AlBAs₂ (space group R3m, #160) / PBE+D3(BJ) / cell volume per atom 18.2 Å³/atom
Cu-Ru-Al compound CuRu₃Al₂ (space group P3̄m1, #164) / PBE / average DOS within approximately ±0.2 eV of the Fermi level 1.072 states/eV per atom
BeZnSeTe (space group P3m1), -1% biaxial strain in the (0001) plane / optB86b-vdW+U / strain-induced change in total energy 1.911 meV atom⁻¹ / mean in-plane stress (negative in compression) -1.372 GPa
rock-salt LaSb (space group Fm-3m), -3% biaxial strain in the (001) plane / r2SCAN / cell volume per atom 33.5 Å³/atom; vs measured: unstrained LaSb (Fm-3m): volume = 34.35 Å³/atom (diffraction)
Na2PdH2 (space group I4/mmm) / r2SCAN / cell volume per atom 14.1 Å³/atom
marcasite-type FeSe₂, at 2 GPa / GW (G₀W₀@PBE) / calculated energy band gap 0.72 eV; vs measured: FeSe2 (Pnnm) at ambient pressure: band gap = 0.9 eV
titanium molybdenum carbide (TiMoC) (space group P3m1, #156) / PBEsol (remark: doubtful: the cell is unstable against strain in DFT) / elastic stiffness c11 423.5 GPa / elastic stiffness c12 160.8 GPa / elastic stiffness c13 123.1 GPa / elastic stiffness c33 415.8 GPa / elastic stiffness c44 4.41 GPa
hcp Y (space group P6₃/mmc, #194) / PBEsol (remark: without LO-TO splitting) / highest phonon wavenumber at q = 0 (without LO–TO splitting) 154 cm^-1
cubic RuSe₂ / PBE / cell volume per atom 17.9 Å³/atom; vs measured: volume = 17.42 Å³/atom (diffraction)
scandium aluminum nitride (ScAl₂N₃) (space group P3m1, #156), +1% uniaxial strain along [0001] / PBEsol / a-axis length 3.186 angstrom / cell length c 8.026 angstrom / calculated density 3.317 g/cc / mean distance to the closest neighbouring atom 1.933 angstrom / min. N–1NN distance 1.904 angstrom / distance from nitrogen to the furthest atom in its first coordination sphere 2.141 angstrom
B2 ScRu / PBEsol / bulk modulus 157 GPa
barium lead oxide (BaPbO₃) (space group R3m, #160) / r2SCAN / average DOS within approximately ±0.2 eV of the Fermi level 0.086 states/eV per atom
Mg4AgPd3Sb4 (space group P-43m) / PBEsol (remark: doubtful) / formation energy referenced to the F4̄3m phases of MgPdSb and MgAgSb -5.735 meV atom⁻¹
Y₂PS (space group P4/mmm, #123) / PBEsol / average DOS within approximately ±0.4 eV of the Fermi level 0.300 states/eV per atom / shear modulus (VRH average) 65.63 GPa / isotropic Young's modulus in the Voigt–Reuss–Hill (VRH) scheme 161.0 GPa / max. Γ phonon freq. (computed cell) 304.3 cm^-1 / Poisson's ratio (Hill) 0.227 / longitudinal wave velocity of the polycrystalline aggregate 6.270 km/s
gallium nitride (GaN) / GFN1-xTB (tight binding) / bulk modulus 98 GPa; vs measured: bulk modulus = 193 GPa (hexagonal, Voigt average of measured single-crystal stiffnesses)
ZnO (space group F-43m), +2.4% uniaxial strain along [110], other dimensions held / PBEsol / calculated minimum direct band gap 0.563 eV; vs measured: unstrained ZnO (zinc blende, F-43m): band gap = 3.27 eV